DFT results

| Crystal | Space group | Case | lab value | Functional | Remark | Result |
|---|---|---|---|---|---|---|
| Ni2AuCuN | P4/mmm, No. 123 | - | - | DFT (PBEsol) | - | cell volume per atom 11 Å^3/atom |
| AuInS2 | P42/m, No. 84 | (001)-plane biaxial strain: +1% | - | DFT (PBEsol) | doubtful: it relaxed to a cell whose proportions differ from the given one's by over 8% | m_e* 0.92 m_0 |
| Ta2MoWCo8 | P-4m2 | - | - | SevenNet-0 (machine-learned potential) | - | cell volume per atom 12 Å^3/atom |
| UNi5 | F-43m, No. 216 | (001)-plane biaxial strain: +1% | - | DFT (PBEsol) | - | calculated E_g 0.0 eV |
| BeMg3S2Se2 | R3m, No. 160 | (10-10)-plane biaxial strain: -2.25% | - | hybrid DFT (HSE06) | - | m_e* 0.26 m_0 |
| NaCd2InS4 | Cm, No. 8 | - | - | hybrid DFT (HSE06) | - | calculated direct band gap 2.271 eV; median ħω of optical transitions 6.975 eV |
| Cu2SbSn | Cmmm, No. 65 | - | - | DFT (r2SCAN) | - | ΔH_f 0.3 eV atom⁻¹ |
| Hf3SSe3Te2 | Cm, No. 8 | constrained to the Pt3SSe3Te2 lattice | - | rev-vdW-DF2 | - | electronic density of states near the Fermi level (within about 0.2 eV) 0.164 states/eV per atom |
| Fe2PdMn6 | C2/m, No. 12 | (001)-plane biaxial strain: -0.8% | - | DFT (r2SCAN) | not the ground state; doubtful | electronic density of states near the Fermi level (within about 0.2 eV) 0.886 states/eV per atom; spin polarization around the Fermi energy -11.64 %; max. atomic spin moment m_s 3.066 μB |
| L12 Pd3Sn | Pm-3m | -1% biaxial strain in the (001) plane | unstrained Pd3Sn (Pm-3m): volume = 15.61 Å³/atom (diffraction) | PET-OMat-S (machine-learned potential) | - | cell volume per atom 16 Å^3/atom |
| Rb4ZnCdGeSn | Cm | Cm order with 50% unlike pairs | - | hybrid DFT (HSE06) | - | calculated E_g 0.8 eV |
| ZrSi3S8 | P-3m1, No. 164 | - | - | rVV10 | - | cell volume per atom 20 Å^3/atom |